Benchmark for monoclinic NbTe2

### Resistivity at 300 K
| source | value | notes |
|---|---|---|
| PBEsol+SOC | 97 μΩ cm | calculated |
| lab | 130 μΩ cm | single crystal, 300 K |
| lab | 260 μΩ cm | ceramic, 300 K, sintered bar |

### Lattice thermal conductivity at 300 K
| source | value | notes |
|---|---|---|
| r²SCAN+rVV10 | 5.1 W/(m K) | calculated |
| lab | 0.019 W/(cm K), or 1.9 W/(m K) | thermal conductivity, ceramic, 300 K, sintered bar |

### Band gap
| source | value | notes |
|---|---|---|
| vdW-DF3-opt2 | 0.00 eV | calculated |
| hybrid DFT (HSE06) | 0.00 eV | calculated |
| rev-vdW-DF2 | 0.00 eV | calculated |
| vdW-DF-cx | 0.00 eV | calculated |
| WC | 0.00 eV | calculated |
| MS-B86bl | 0.00 eV | calculated |
| DFT-PBEsol | 0.00 eV | calculated |
| DFT (LDA) | 0.00 eV | calculated |
| DFT-PBE | 0.00 eV | calculated |
| PBEsol+DMFT | 0.00 eV | calculated |
| LAK | 0.00 eV | calculated |
| SCAN+rVV10 | 0.00 eV | calculated |
| DFT (r2SCAN) | 0.00 eV | calculated |
| optB86b-vdW | 0.00 eV | calculated |
| lab | 0 eV | a metal, no gap |

### Highest zone-center phonon (calculated without LO-TO splitting)
| source | value | notes |
|---|---|---|
| r²SCAN+rVV10 | 269 cm⁻¹ | calculated |
| lab | 254.1 cm⁻¹ | monoclinic distorted 1T, Raman spectroscopy |

### Volume
| source | value | notes |
|---|---|---|
| vdW-DF-cx | 25.53 Å³/atom | calculated |
| vdW-DF3-opt2 | 26.03 Å³/atom | calculated |
| DFT (r2SCAN) | 27.64 Å³/atom | calculated |
| DFT-PBEsol | 25.07 Å³/atom | calculated |
| DFT (LDA) | 25.25 Å³/atom | calculated |
| DFT-PBE | 27.15 Å³/atom | calculated |
| optB88-vdW | 28.11 Å³/atom | calculated |
| SCAN+rVV10 | 26.11 Å³/atom | calculated |
| SevenNet-l3i5 (machine-learned potential) | 28.6 Å³/atom | calculated |
| rVV10 | 27.61 Å³/atom | calculated |
| r²SCAN+D3(BJ) | 26.31 Å³/atom | calculated |
| PET-OMAD-S (machine-learned potential) | 25.4 Å³/atom | calculated |
| rev-vdW-DF2 | 26.22 Å³/atom | calculated |
| MACE-MPA-0 (machine-learned potential) | 27.62 Å³/atom | calculated |
| lab | 26.20 Å³/atom | diffraction |

### Superconducting temperature
| source | value | notes |
|---|---|---|
| PBEsol+SOC | 0 K | calculated |
| lab | 0.6 K | - |
| lab | 0.74 K | - |
| lab | 0.5 K | roughly |